When Cs2SeCl4Br2 (No. 139) is calculated with HSE06 (remark: without LO-TO splitting), the maximum zone-center phonon frequency (no LO-TO splitting) is 272 cm⁻¹.

We ran HSE06 on half-Heusler NbIrGe (No. 216) (under uniaxial strain of +3% in the [111] direction) and found that its calculated band gap is 1.22 eV.

We ran r2SCAN on CaLa2AuAl3Ge2 (Amm2) and found that its average DOS within approximately ±0.2 eV of the Fermi level is 0.419 states/eV per atom.

When MgV3N (No. 221) is calculated with PBEsol, the lowest zone-centre optic mode frequency (negative when imaginary) is 144.6 cm⁻¹.

When HfSeH2 (No. 166) (biaxially strained by -3% in the (0001) plane) is calculated with vdW-DF3-opt1, the strain energy E_s is 19.93 meV atom⁻¹ and the average of the two in-plane principal stresses (tension taken as positive) is -8.717 GPa.

We ran PBEsol+D3 on Cd5MgS4Te2 (No. 156) and found that its atomic volume is 26.7 Å3/atom.

When ordered Mg0.4Zn0.6O (No. 160) is calculated with LDA, the hole conductivity effective mass (directional harmonic mean) is 0.766 m0.

We ran r²SCANh on AgAuInAlS2Se2 (No. 5) and found that its calculated band gap is 1.76 eV.

We ran HSE06 on Sc3CSn (No. 221) and found that its average DOS within approximately ±0.4 eV of the Fermi level is 0.380 states/eV per atom.

When BaCaPtO3 (C2/m) is calculated with PBEsol (remark: without LO-TO splitting), the maximum zone-center phonon frequency (no LO-TO splitting) is 665 cm⁻¹.

When BaZnOTe (P3m1) is calculated with HISS+SOC, the C33 is 60.82 GPa, the C44 is 20.37 GPa, the Poisson's ratio (Hill) is 0.307, the polycrystalline longitudinal sound velocity is 3.708 km s⁻¹, the transverse sound velocity v_t of the polycrystalline aggregate is 1.956 km s⁻¹ and the Debye temperature from elastic wave velocities is 220.9 K.

When CrAsSiO (No. 129) is calculated with HSE06, the magnetic moment per atom is 0.00 μ_B/atom.

When ordered In0.6Al0.4As (No. 119) is calculated with HSE06, the calculated band gap is 1.15 eV.

When BaCaPd (No. 11) is calculated with HSE06, the Debye temperature from elastic wave velocities is 149.5 K.

When RbNaS (P4/nmm) (-0.5% uniaxial strain along [001]) is calculated with LDA, the strain energy E_s is 0.054 meV atom⁻¹ and the uniaxial stress (tension positive) is -0.136 GPa.

When strontium magnesium molybdate (No. 225) is calculated with HSE06, the calculated band gap is 3.40 eV. Measurements on Sr2MgMoO6 (I4/m) find a band gap of 2.7 eV (powder, diffuse reflectance).

When lead metastannate (No. 148) (3 GPa) is calculated with r2SCAN, the lowest zone-centre optic mode frequency (negative when imaginary) is 93.59 cm⁻¹, the mean electronic dielectric constant ε_∞ is 4.679, the long-wavelength refractive index n_∞ averaged over polarisation directions is 2.163 and the double refraction (n_e − n_o) is -0.061.

When TiZrW2Si2 (I4mm) is calculated with PBEsol+DMFT, the largest screened d-shell local moment in the paramagnetic phase is 0.136 Bohr magnetons, the largest instantaneous d-shell moment m_inst is 1.625 Bohr magnetons and the quasiparticle mass renormalization is 1.062.

We ran r2SCAN on Pd3Al2 (No. 139) and found that its average DOS within approximately ±0.2 eV of the Fermi level is 0.302 states/eV per atom.

When Ca3InO (No. 221) is calculated with LAK, the average DOS within approximately ±0.2 eV of the Fermi level is 0.581 states/eV per atom.

When cadmoselite (cadmium selenide) is calculated with PBEsol+D3 (remark: without LO-TO splitting), the maximum zone-center phonon frequency (no LO-TO splitting) is 196 cm⁻¹.

When CaTlN (No. 129) is calculated with HSE12s, the average DOS within approximately ±0.2 eV of the Fermi level is 0.105 states/eV per atom.

When zircon-type hafnium silicate (5 GPa) is calculated with r2SCAN, the cell parameter a is 6.507 Å, the cell length c is 5.937 Å, the mass per unit volume is 7.149 g/cm3, the mean nearest-neighbour (NN) spacing is 1.694 Å, the minimum distance from O to its nearest neighbors is 1.616 Å and the maximum first-shell O–neighbour separation r_max is 1.616 Å. In the lab, HfSiO4 (hafnon, zircon type, I41/amd) at ambient pressure shows a = 6.58, c = 5.98 Å (X-ray diffraction). In the lab, HfSiO4 (zircon type (hafnon), I41/amd) at ambient pressure shows a density of 6.97 g/cm³ (synthetic).

We ran SevenNet-0 (machine-learned potential) on BaAuIn2Ge (No. 107) and found that its C44 is 8.33 GPa, its Poisson's ratio (Hill) is 0.401, its polycrystalline longitudinal sound velocity is 2.519 km s⁻¹, its transverse sound velocity v_t of the polycrystalline aggregate is 1.023 km s⁻¹ and its Debye temperature from elastic wave velocities is 114.9 K.